Computed values

Q: What does DFT (r2SCAN) give for a (110) surface slab of MnCoAl2 (about 8 Å thick, with In for the outermost Al) (remark: doubtful)?
A: The work function is 4.3 eV.

Q: What does PBE+D3(BJ) give for the (11-20) AgCuAl3 surface in P3m1 (4.2 Å film)?
A: The work function is 4.6 eV.

Task: estimate the DFT (PBEsol) result for the (10-10) NiAs-type CrSb surface (13.9 Å film).
Answer: work function 4.8 eV

Task: estimate the PBE+D3(BJ) result for a two-dimensional structure of TlGaSeTe in P-3m1 (2 layers).
Answer: work function 4.6 eV

Task: estimate the DFT (r2SCAN) result for the (110) IrTe2 surface in C2/m (9.3 Å film).
Answer: work function 5.1 eV
Experimentally, IrTe2 (P-3m1) has a work function of 5.3 eV (single crystal, (001) face, 298 K, photoemission secondary-electron edge).

Task: estimate the DFT (PBEsol) result for the (100) NiPdSi2 surface in Pmn21 (6.8 Å film).
Answer: work function 4.7 eV

Q: What does DFT (PBE) give for the (100) In2GaTe3 surface in Immm (6.5 Å film)?
A: The work function is 4.6 eV.

Task: estimate the DFT (PBE) result for the (101) gamma-ZrH surface (5.4 Å film).
Answer: work function 3.9 eV

Q: What does DFT (PBE) give for the (100) LaPd2Si2 surface in I4/mmm (8.6 Å film)?
A: The work function is 3.9 eV.

Task: estimate the DFT (LDA) result for a (100) surface slab of K2Au3 (about 7 Å thick, with Ag for the outermost Au).
Answer: work function 3.2 eV

Q: What does DFT (PBEsol) give for the (001) CoNiSi2 surface in P21 (8.9 Å film)?
A: The work function is 4.8 eV.

Q: What does DFT (PBE) give for the (010) FeTeS surface in P21/c (8.9 Å film) (remark: doubtful)?
A: The work function is 4.6 eV.